crystal & symmetry & system & observed & method & result \\
\hline
tetragonal ZnCu3Ca2Ge4 & P-4m2, tetragonal & neutral vacancy on the Ca sublattice (V_Ca), 30 atoms per supercell & - & HSE06 & density of electronic states g(E) within roughly 0.4 eV on either side of the Fermi level 0.300 states/eV per atom \\
tetragonal USbTe & P4/nmm, tetragonal & - & ordered moment 1.93 μB (tetragonal P4/nmm, single crystal, for U, magnetization) & PBEsol & density of electronic states g(E) within roughly 0.2 eV on either side of the Fermi level 2.431 states/eV per atom; spin polarization P close to the Fermi level 88.63 %; largest single-site spin moment (m_max) 2.294 Bohr magnetons \\